Computed values

| crystal | symmetry | system | theory | remark | result | expt. |
|---|---|---|---|---|---|---|
| Ti2PdNiSi4 | Pm | - | PET-OMat-S (machine-learned potential) | - | Hill shear modulus 48.70 GPa; isotropic Young's modulus in the Voigt–Reuss–Hill (VRH) scheme 130.5 GPa; Poisson's ratio νH in the Hill approximation 0.340; aggregate compressional wave velocity VP 6.117 km s⁻¹; polycrystalline transverse sound velocity 3.012 km s⁻¹; ΘD (elastic) 413.6 K | - |
| Cs₂InBiBr₆ | Fm3̄m, no. 225 | under biaxial strain of +2% in the (001) plane | evGW0@PBEsol | - | calculated band gap 1.9 eV | - |
| SiO₂ | P6₃22, no. 182 | -2.4% axial strain in the [0001] direction | PBEsol | - | hole conductivity effective mass (directional harmonic mean) 1.615 m_0; elastic strain energy 6.423 meV per atom; uniaxial stress (+ tensile, − compressive) -5.120 GPa | - |
| Cr₃Zn | Cmmm, no. 65 | - | rev-vdW-DF2 | - | mean density of states in a window of roughly ±0.2 eV centred on EF 0.698 states/eV per atom; average electron speed at the Fermi level 3.532 10⁵ m/s | - |
| Mn2Au5 | C2/m | no spin | r2SCAN | doubtful: two programs disagree under PBEsol | RI at 589 nm 3.010; RI at 193 nm 1.311 | - |
| NbSeS | P3̄m1, no. 164 | P3̄m1-type order, 12% pairs of dissimilar atoms | HSE06+D3(BJ) | - | mean density of states in a window of roughly ±0.4 eV centred on EF 0.420 states/eV per atom | - |
| TaCoAg | Cmcm | +0.8% uniaxial strain along [010] | PET-MAD-S 1.6 (machine-learned potential) | - | V/N 15 Å3/atom | - |
| Al₃PAs₂ | I4̄m2, no. 119 | at the lattice parameters of Ga₃PAs₂ | evGW0@r²SCAN | - | calculated minimum vertical band gap 2.668 eV | - |
| YAl₂BP₄ | Imm2, no. 44 | - | MACE-MPA-0 (machine-learned potential) | - | formation energy -0.3 eV per atom | - |
| langasite-type La₃Ga₅SnO₁₄ | - | under biaxial strain of -3% in the (0001) plane | r²SCANh | - | calculated band gap 5.1 eV | unstrained La3Ga5SnO14 (P321): band gap 4.6 eV (UV-vis absorption edge) |
| Cr₂B | Fddd, no. 70 | +1.5% axial strain in the [100] direction | PBEsol | doubtful: the average over energy may be far from the value at the Fermi level itself, and can even change the other way | mean density of states in a window of roughly ±0.4 eV centred on EF 0.816 states/eV per atom | - |
| Ca₃SnF₂ | Cmcm, no. 63 | external pressure of 2 GPa | r2SCAN | - | V/N 22 Å3/atom | - |
| Pd₃PtNi₆ | Pm, no. 6 | Pm-type order, 18% pairs of dissimilar atoms | HSE06 | - | mean density of states in a window of roughly ±0.4 eV centred on EF 0.316 states/eV per atom; spin polarisation in the vicinity of the Fermi level -30.66 %; maximum spin magnetic moment on a single atom 1.294 Bohr magnetons | - |
| LiBi | P6₃/mmc, no. 194 | - | r2SCAN | - | formation energy -0.2 eV per atom | - |
| MgCo₂In | P4/mmm, no. 123 | - | MACE-MPA-0 (machine-learned potential) | - | V/N 15 Å3/atom | - |
| MgPb₂ | Pnma, no. 62 | - | HISS | - | V/N 28 Å3/atom | - |
| Ag₂LiSbSe₄ | I4̄2m, no. 121 | - | r2SCAN | - | calculated minimum vertical band gap 0.433 eV | - |
| ordered In₀.₈Al₀.₂As | Cm, no. 8 | under biaxial strain of +1.5% in the (100) plane | MACE-MPA-0 (machine-learned potential) | - | elastic strain energy 3.635 meV per atom; mean in-plane normal stress in the tension-positive convention 1.359 GPa | - |
| CaNiSi2 | R-3m | - | HSE06 | - | B0 89 GPa | - |
| BiAlO3 | R3m | - | r2SCAN | - | formation energy -2.3 eV per atom | - |
| ordered Sc₀.₄In₀.₄Ga₀.₂N | R3̄m, no. 166 | - | PBEsol | - | B0 200 GPa | - |
| ordered In₀.₅Al₀.₅BN₂ | I4̄2m, no. 121 | - | LDA | doubtful | CBM effective mass 0.38 m_0 | - |
| MnFe₇ | Fm3̄m, no. 225 | - | rVV10 | - | net magnetic moment μ 2.6 μB per atom | - |
| CrIrPd₆ | P4/mmm, no. 123 | - | r2SCAN | doubtful | net magnetic moment μ 0.2 μB per atom | - |
| C₁₆H₆F₄N₂O₂ | P2₁/c, no. 14 | - | HSE06+D3(BJ) | without LO-TO splitting | top zone-centre optical mode 3528 1/cm | - |
| Sn₂InTe₄ | P2/m, no. 10 | - | HISS | - | V/N 32 Å3/atom | - |
| Nb₆MoRu | Pmmm, no. 47 | - | PBEsol | - | mean density of states in a window of roughly ±0.4 eV centred on EF 0.734 states/eV per atom; E − E(I4/mmm ordering) 1.669 meV per atom | - |
| GdMnTiSn2 | I-4m2 | - | mBEEF | not the ground state; doubtful | mean density of states in a window of roughly ±0.2 eV centred on EF 0.588 states/eV per atom; spin polarisation in the vicinity of the Fermi level -14.36 %; maximum spin magnetic moment on a single atom 6.855 Bohr magnetons | - |
| CoIrAgAl₃ | I4/mmm, no. 139 | - | r2SCAN | - | V/N 14 Å3/atom | - |
| C₅H₁₃N₃O₃ | P1̄, no. 2 | under biaxial strain of +2% in the (001) plane, other dimensions fixed | rev-vdW-DF2 | doubtful: a control may not isolate what it is meant to, or may not be quite as described | CBM effective mass 6.59 m_0 | - |
| ordered Hf₀.₅Zr₁.₅PbAs | P6̄m2, no. 187 | - | mBEEF | doubtful: it includes the strain energy of another functional's geometry | formation energy -0.7 eV per atom | - |
| Mn₂InN | P6₃/mmc, no. 194 | - | PBEsol | not the ground state | V/N 12 Å3/atom | - |